| Compound | Symmetry | Case | Method | Remark | E_form [eV atom⁻¹] | measured |
|---|---|---|---|---|---|---|
| ordered Si0.125Ge0.875 | P-43m, no. 215 | - | SevenNet-l3i5 (machine-learned potential) | - | 0.00 | - |
| cesium magnesium fluoride | Pm-3m, no. 221 | - | PBEsol | - | -3.21 | - |
| rutile hafnium oxide | - | - | BLYP | doubtful: it includes the strain energy of another functional's geometry | -3.76 | HfO2 (monoclinic, P21/c): formation enthalpy -1144.7 kJ/mol (298 K) |
| Sr2Cu3O4Cl2 | I4/mmm, no. 139 | - | MACE-MPA-0 (machine-learned potential) | - | -1.65 | - |
| Er2Ta3Mn5B5 | Pmmn | - | PBE | - | -0.39 | - |
| MoP | P63/mmc | - | PBEsol | doubtful: it includes the strain energy of another functional's geometry | -0.69 | - |
| α-germanium monosulfide | - | - | optB88-vdW | - | -0.48 | formation enthalpy -17 kcal/mol, or -0.369 eV/atom (298 K) |
| ordered CdS0.5Te0.5 | P4/mmm, no. 123 | - | PBEsol | - | -0.30 | - |
| GeGa4Te7 | P-3m1, no. 164 | - | PET-OMAD-S (machine-learned potential) | doubtful: it includes the strain energy of another functional's geometry | -0.17 | - |
| ZnAlGaSe4 | I-4, no. 82 | - | PBEsol | - | -0.71 | - |
| RbNb2O6 | Fd-3m | - | LDA | - | -2.64 | - |
| AsTaO4 | Cmmm, no. 65 | - | PBE | - | -1.93 | - |
| ThNi2 | Fd-3m, no. 227 | - | PBEsol | - | -0.37 | - |
| ordered Sn0.1Si0.9 | R3m, no. 160 | - | PET-OMat-S (machine-learned potential) | - | 0.07 | - |
| Hf2NbCr2C5 | R3m, no. 160 | in the ferromagnetic phase | PBEsol | doubtful: it includes the strain energy of another functional's geometry | -0.46 | - |
| Y2Al3BN6 | Cm, no. 8 | - | LDA | doubtful: it includes the strain energy of another functional's geometry | -1.47 | - |
| Cu4AlSi | P-6m2 | - | SevenNet-0 (machine-learned potential) | - | -0.09 | - |
| cesium telluride | P63/mmc, no. 194 | - | PBE | doubtful: it includes the strain energy of another functional's geometry | -0.97 | Cs2Te (Pnma): formation enthalpy -363 kJ/mol, or -1.254 eV per atom (at 298.15 K, by solution calorimetry) |
| Sr2ZrSnO6 | P4/m, no. 83 | - | vdW-DF-C09 | doubtful: it includes the strain energy of another functional's geometry | -3.04 | - |
| CuNiP | P-62m, no. 189 | - | LDA | doubtful: it includes the strain energy of another functional's geometry | -0.11 | - |
| ordered Zr0.5Ti0.5Ir2 | F-43m, no. 216 | - | rev-vdW-DF2 | doubtful: it includes the strain energy of another functional's geometry | -0.52 | - |
| TeMo3O12 | Pm, no. 6 | - | r²SCAN | doubtful: it includes the strain energy of another functional's geometry | -1.71 | - |
| PbTiO2Se | Pmm2, no. 25 | - | PBE | doubtful: it includes the strain energy of another functional's geometry | -1.66 | - |
| Bi3Cu3Sn2 | Pmm2 | - | MS2 | doubtful: it includes the strain energy of another functional's geometry | 0.17 | - |